DFT results

Formula & Space group & Case & observed & Functional & Remark & VBM depth below vacuum [eV] \\
\hline
Li$_{3}$AlGa$_{2}$S$_{3}$Se$_{3}$(010) surface & Cm, #8 & thickness t = 5.5 Å & - & DFT-r2SCAN & - & 5.29 \\
ordered MgTe$_{0.25}$Se$_{0.75}$(11$\bar{2}$0) surface & R3m, #160 & thickness t = 6.5 Å & - & SCAN & - & 5.92 \\
TiSn$_{4}$S$_{10}$ & C2/m, #12 & ultrathin sheet, thickness of 2 layers & - & PBE+D3(BJ) & - & 6.47 \\
SnZnSe$_{2}$ & R3m, #160 & ultrathin sheet, 1L nanosheet & - & DFT (LDA) & doubtful & 5.59 \\
InGa$_{2}$Sb$_{3}$(100) surface & Imm2, #44 & thickness t = 8.8 Å & - & DFT-PBE & - & 4.38 \\
Pb5S4Se & R-3m & (11-20) surface, 8.4 Å film & - & DFT-PBEsol & - & 4.63 \\
rhombohedral In$_{2}$O$_{3}$(0001) surface & - & thickness t = 9.8 Å & In2O3 (Ia-3): ionisation energy 8.15 eV & HSE06@PBE & - & 7.47 \\
CdO(110) surface & F$\bar{4}$3m, #216 & thickness t = 5.5 Å & - & DFT-PBE & - & 5.54 \\
La4N2S3 & Pnnm & (100) surface, 13.6 Å film & - & HSE03 & doubtful: the cells may differ in a second way, such as a distortion that only some of them made, so their differences needn't come from the stated change & 3.32 \\
GaP(110) surface & - & thickness t = 7.8 Å & ionisation energy 5.95 eV ((110) face) & DFT-PBE & - & 5.39 \\
AlBN2 & P3m1 & (11-20) surface, 8.6 Å film & - & DFT (LDA) & - & 5.38 \\
wurtzite InN & P63mc & (11-20) surface, 7.1 Å film & - & PW91 & - & 5.44 \\